Computed values

crystal, symmetry, case, measured, theory, remark, ω_max(Γ) [cm⁻¹]
HfSnSe2Te2, "P-3m1, #164", -, -, rVV10, without LO-TO splitting, 188
K2CuIrH6, P-3m1, -, -, LDA+SOC, without LO-TO splitting, 1953
LaAuAlSi2, "I4mm, #107", -, -, PET-OMat-S (machine-learned potential), without LO-TO splitting, 350
InGaS3, "Cmc2_1, #36", uniaxial strain ε = -3% along [100], -, DFT (LDA), without LO-TO splitting, 392
tetradymite-type Bi2Te2Se, -, -, "highest zone-centre phonon = 154.6 cm⁻¹ (ordered tetradymite, quintuple layers Te-Bi-Se-Bi-Te, single crystal, 10 K, Raman scattering)", rVV10, without LO-TO splitting, 142
CsCl-type CoGa, -, -, -, PET-OMat-S (machine-learned potential), without LO-TO splitting, 227
La3RhAl3Sn2, "P-62m, #189", -, -, PET-OMat-S (machine-learned potential), without LO-TO splitting, 292
Hg2Zn2STe3, "Pm, #6", at a pressure of 2 GPa, -, Stillinger-Weber (force field), without LO-TO splitting, 406
Sn4Si3C, "P3m1, #156", "+2.25% equibiaxial strain in (0001), other strain components zero", -, hybrid DFT (HSE06), without LO-TO splitting, 544
HfPtSi, P63mc, -, -, DFT-PBEsol, without LO-TO splitting, 324
chalcopyrite copper aluminum selenide, -, uniaxial strain ε = +2.25% along [110], -, hybrid DFT (HSE06), without LO-TO splitting, 365
BaMgPH, "P6_3mc, #186", -1% (0001) biaxial strain, -, hybrid DFT (HSE06), without LO-TO splitting, 1184
Cd2Zn2SeS3, C2, on the lattice of Mg2Zn2SeS3, -, DFT-PBEsol, without LO-TO splitting, 335
Hf5Pt3, "P-4m2, #115", lattice fixed to that of Ti5Pt3, -, DFT (r2SCAN), without LO-TO splitting, 277
VMoSi2C4, "P3m1, #156", -, -, DFT-PBEsol, without LO-TO splitting, 801
Cs2AlH5, P4/mmm, -, -, HSE12, without LO-TO splitting, 1526
Fr4AuBr3, "Cmmm, #65", -, -, DFT (r2SCAN), without LO-TO splitting, 79
MgHgBe2Te4, "P3m1, #156", lattice fixed to that of CdHgBe2Te4, -, DFT (r2SCAN), without LO-TO splitting, 472
AlInTeS5, P1, on the lattice of InGaTeS5, -, PET-MAD-S 1.6 (machine-learned potential), without LO-TO splitting, 481
YSc2In2N5, "R-3m, #166", -, -, PET-OMAD-S+D3(BJ) (machine-learned potential), without LO-TO splitting, 623
FeO (iron monoxide), "P4_2/mmc, #131", lattice fixed to that of CuO, "unstrained FeO (rock salt, Fm-3m): highest zone-centre phonon = 320 cm⁻¹ (inelastic neutron scattering)", DFT (r2SCAN), doubtful; without LO-TO splitting, 719
delafossite CuInO2, R-3m, -, "highest zone-centre phonon = 678 cm⁻¹ (3-layer polytype, powder, Raman)", PBEsol+D3, without LO-TO splitting, 657
GaAl2BN4, I-42m, at 6 GPa, -, DFT-PBEsol, without LO-TO splitting, 841
fluorite ceric oxide, -, applied [001]–[110] shear of +1.5%, "unstrained CeO2 (fluorite, Fm-3m): highest zone-centre phonon = 465 cm⁻¹", r2SCAN+D3(BJ), without LO-TO splitting, 441